DFT results

SevenNet-0+D3(BJ) (machine-learned potential) predicts that ZrAs2O6F2 (P-3m1) (-1.2% uniaxial strain along [0001]) has a mean atomic volume of 15.5 A^3/atom.

CHGNet 0.3.0 (machine-learned potential) predicts that cubic Sr2HfFeO6 (Fm-3m) has a longitudinal sound velocity vl (polycrystalline) of 5.329 km/s, a transverse sound velocity vt of the polycrystalline aggregate of 2.716 km/s and a Debye temperature from elastic constants of 385.0 K.

r2SCAN predicts that monoclinic SnSi6CGe6 (Cm) has a mean atomic volume of 20.2 A^3/atom.

HSE06 gives rhombohedral AgBC4PN3 (R3m) a calculated VBM–CBM gap of 5.07 eV.

PET-OMat-S (machine-learned potential) predicts that NaGaP (C2/m) has a mean atomic volume of 22.0 A^3/atom.

MACE-MPA-0 (machine-learned potential) gives rhombohedral Ta3Fe5 (R32) an elastic tensor component C44 of 77.59 GPa, a Poisson's ratio (Voigt–Reuss–Hill average) of 0.321, a longitudinal sound velocity vl (polycrystalline) of 4.718 km/s, a transverse sound velocity vt of the polycrystalline aggregate of 2.422 km/s and a Debye temperature from elastic constants of 338.4 K.

PBEsol gives monoclinic MgZnMo2O8 (P2) a mass density of 5.225 g/cm³, a mean nearest-neighbour distance of 1.858 Å, a cell length a of 4.682 Å, a lattice parameter b of 5.700 Å, a unit-cell parameter c of 4.878 Å and a conventional-cell β of 90.01 °.

r2SCAN gives hexagonal BaRuO3 (P63mc) a mean atomic volume of 14.5 A^3/atom. Measurements on BaRuO3 (R-3m) find a volume of 13.78 Å³/atom (diffraction).